[PET-OMat-S+D3(BJ) (machine-learned potential)] Cs6OCl4 (R-3c), +1% biaxial strain in the (0001) plane: volume per atom = 39.3 Å³ per atom [measured: unstrained Cs6OCl4 (R-3c): volume 38.18 Å³/atom (diffraction)]